Simulation summary

Ag7Cu (I4/mmm)
functional: hybrid DFT (HSE06)
mean atomic volume: 17.1 A^3/atom

monoclinic AgCu2O10S2 (C2/m), 2.5 GPa
functional: PET-OMAD-S (machine-learned potential)
remark: doubtful: a label or description may not fit the structure that was computed
mean atomic volume: 11.4 A^3/atom

AlSiGe2C3N (Pm)
functional: DFT (r2SCAN)
mean atomic volume: 11.2 A^3/atom

trirutile-type F6Li2Ti, (100) in-plane biaxial strain of +0.8%
functional: PET-MAD-S 1.6 (machine-learned potential)
mean atomic volume: 10.6 A^3/atom
experiment: unstrained F6Li2Ti (P42/mnm): volume = 10.64 Å³/atom (diffraction)

orthorhombic AsBIn3P3 (Amm2)
functional: GFN1-xTB (tight binding)
mean atomic volume: 22.7 A^3/atom

CdHgMn2S4 (I-42m)
functional: DFT (PBEsol)
mean atomic volume: 23.0 A^3/atom

cubic AlNb6Sn (Pm-3)
functional: DFT (r2SCAN)
mean atomic volume: 18.0 A^3/atom

rhombohedral Cl6CrCu2 (R3)
functional: r²SCAN+D3(BJ)
mean atomic volume: 21.1 A^3/atom

tetragonal AgAl3Mn2 (P4/mmm), uniaxial strain ε = -1.5% along [001]
functional: DFT (PBEsol)
mean atomic volume: 13.7 A^3/atom

zinc-blende BN, (111) in-plane biaxial strain of -2%
functional: PET-OMat-S (machine-learned potential)
mean atomic volume: 5.7 A^3/atom
experiment: unstrained BN (F-43m): volume = 5.91 Å³/atom (diffraction)

CdAuF5 (P-1), -1.5% biaxial strain in the (001) plane
functional: hybrid DFT (HSE06)
mean atomic volume: 17.2 A^3/atom

orthorhombic Gd3O7Ru (Cmcm)
functional: PET-OMat-S (machine-learned potential)
mean atomic volume: 13.4 A^3/atom
experiment: volume = 13.11 Å³/atom (diffraction)

monoclinic Mo5Ni2Pt3 (Cm), 10 GPa
functional: DFT (PBEsol)
mean atomic volume: 13.7 A^3/atom

tetragonal BMg3N3 (P4/mmm), uniaxial strain ε = +1.5% along [001]
functional: DFT (r2SCAN)
mean atomic volume: 10.7 A^3/atom
experiment: unstrained BMg3N3 (P63/mmc): volume = 12.46 Å³/atom (diffraction)

triclinic C16H10ZnN4O2 (P-1), uniaxial strain ε = -2.4% along [100]
functional: HSE06+D3
mean atomic volume: 9.9 A^3/atom

VMo3SSe7 (Pm)
functional: r²SCAN+D3(BJ)
mean atomic volume: 20.0 A^3/atom

PbTi2GeO6 (Fm-3m), at 8 GPa
functional: DFT (r2SCAN)
mean atomic volume: 11.4 A^3/atom

tetragonal Fe2NiPd (P4/nmm)
functional: PET-OMat-S (machine-learned potential)
mean atomic volume: 12.5 A^3/atom

trigonal Co4CuNiRu6 (P3m1)
functional: DFT (r2SCAN)
mean atomic volume: 12.4 A^3/atom

BiPO4 (Cmcm)
functional: DFT (r2SCAN)
mean atomic volume: 14.2 A^3/atom
experiment: BiPO4 (P21/m): volume = 13.44 Å³/atom (diffraction)

Mg3SnSi2O8 (C2/m), +1% biaxial strain in the (100) plane
functional: DFT (r2SCAN)
mean atomic volume: 12.1 A^3/atom

rhombohedral GaInO4Zn (R3m), (10-10) in-plane biaxial strain of +1%
functional: DFT (PBEsol)
mean atomic volume: 11.8 A^3/atom

tetragonal Ag2AlBaTe4 (I-42m)
functional: DFT (r2SCAN)
mean atomic volume: 32.0 A^3/atom

rhombohedral Cd6S2Se5Zn (R3m), (0001) in-plane biaxial strain of -2.4%
functional: DFT (r2SCAN)
mean atomic volume: 26.2 A^3/atom

hexagonal AgLuO2 (P63/mmc)
functional: DFT (PBEsol)
mean atomic volume: 15.4 A^3/atom

rock-salt ZnO (Fm-3m), +0.75% uniaxial strain along [001]
functional: PET-OMat-S (machine-learned potential)
mean atomic volume: 10.2 A^3/atom
experiment: unstrained ZnO (P63mc): volume = 11.90 Å³/atom (293 K, diffraction)

trigonal NiSb4Te7 (P-3m1)
functional: optPBE-vdW
mean atomic volume: 31.5 A^3/atom

LaAu2InO4 (C2/m)
functional: hybrid DFT (HSE06)
mean atomic volume: 17.1 A^3/atom

orthorhombic AlCr5GaMo (Pmm2), (001) in-plane biaxial strain of -2.4%
functional: PET-MAD-S 1.6 (machine-learned potential)
mean atomic volume: 12.0 A^3/atom

monoclinic Au2S3SeSiZn (Cm)
functional: PET-OMat-S (machine-learned potential)
mean atomic volume: 23.7 A^3/atom

monoclinic Ga2OS5Si2 (Cm)
functional: DFT (r2SCAN)
mean atomic volume: 18.2 A^3/atom

orthorhombic Al8Cu3Ru (C222), (010) in-plane biaxial strain of +2.4%
functional: DFT (r2SCAN)
mean atomic volume: 15.0 A^3/atom